Computed values

1. TaNb$_{2}$VN$_{4}$ [Pmm2], pressure: 3 GPa: r²SCAN cell volume per atom 10.2 A^3/atom
2. Ge$_{4}$Si$_{3}$C [R3m], -3% (11$\bar{2}$0) biaxial strain: GFN1-xTB (tight binding) cell volume per atom 20.1 A^3/atom
3. Ga$_{2}$Al$_{4}$P$_{3}$Sb$_{3}$ [P$\bar{4}$m2], -3.6% (001) biaxial strain: PBEsol cell volume per atom 23.4 A^3/atom
4. Y$_{8}$CoAg$_{2}$ [C2/m], uniaxially strained by -0.75% along [001]: r²SCAN cell volume per atom 26.8 A^3/atom
5. Cu$_{2}$MnTiS$_{4}$ [Fmm2]: HISS cell volume per atom 19.7 A^3/atom
6. BaRhIrSn2 [I-4m2], +1.2% biaxial strain in the (100) plane: PBEsol cell volume per atom 23.7 A^3/atom
7. LuTe [P$\bar{6}$m2]: MACE-MPA-0 (machine-learned potential) cell volume per atom 27.7 A^3/atom [experiment: LuTe (Fm-3m): volume = 26.48 Å³/atom (diffraction)]
8. Al8N4AsP3 [Cm], +1.5% uniaxial strain along [010]: OFR2 cell volume per atom 15.0 A^3/atom
9. TiNb3Co8 [P3m1]: PET-OMat-S (machine-learned potential) cell volume per atom 12.6 A^3/atom
10. Ho$_{2}$V$_{3}$Au [P6$_{3}$/mmc]: PBE cell volume per atom 18.9 A^3/atom
11. 1T-PtSe2 [P-3m1], +2.25% biaxial strain in the (0001) plane: rev-vdW-DF2 cell volume per atom 20.8 A^3/atom [experiment: unstrained PtSe2 (P-3m1): volume = 20.18 Å³/atom (diffraction)]
12. Mn$_{3}$NbAg$_{8}$ [P3m1], pressure: 10 GPa: PBEsol cell volume per atom 16.2 A^3/atom
13. NaBaZnSb [F$\bar{4}$3m]: HSE06 cell volume per atom 31.8 A^3/atom
14. Pb$_{3}$Ge$_{5}$ [R3m]: PBEsol cell volume per atom 27.8 A^3/atom
15. Ni$_{5}$Cu$_{7}$ [P3m1], -2.4% (0001) biaxial strain: PET-OMat-S (machine-learned potential) cell volume per atom 10.9 A^3/atom
16. M-YNbO$_{4}$: PBEsol cell volume per atom 12.1 A^3/atom [experiment: volume = 12.22 Å³/atom (diffraction)]
17. C$_{2}$I$_{4}$O$_{2}$Pt$_{2}$ [C2/c]: rVV10 cell volume per atom 28.3 A^3/atom
18. LaYScAlO6 [R3], -0.8% biaxial strain in the (0001) plane: MACE-MPA-0+D3(BJ) (machine-learned potential) cell volume per atom 11.6 A^3/atom
19. D03 Fe$_{3}$Si, uniaxially strained by -4.5% along [111]: SevenNet-0 (machine-learned potential) cell volume per atom 10.8 A^3/atom [experiment: unstrained Fe3Si (Fm-3m): volume = 11.34 Å³/atom (diffraction)]
20. Mg2LaNi [Cmcm]: PET-OMat-S (machine-learned potential) cell volume per atom 22.3 A^3/atom [experiment: volume = 22.75 Å³/atom (diffraction)]
21. ScAg$_{2}$Zn [Fm$\bar{3}$m]: mBEEF cell volume per atom 17.5 A^3/atom
22. K$_{2}$ScH$_{5}$ [P4/mmm]: MS2 cell volume per atom 19.5 A^3/atom
23. NaCl-type InAs, pressure: 1 GPa: rSCAN cell volume per atom 22.6 A^3/atom [experiment: InAs (F-43m) at ambient pressure: volume = 27.79 Å³/atom (diffraction)]
24. UCoAl4 [P-62m], +3% uniaxial strain along [0001]: MACE-MPA-0 (machine-learned potential) cell volume per atom 16.7 A^3/atom [experiment: unstrained UCoAl4 (P-62m): volume = 16.61 Å³/atom (293 K, diffraction)]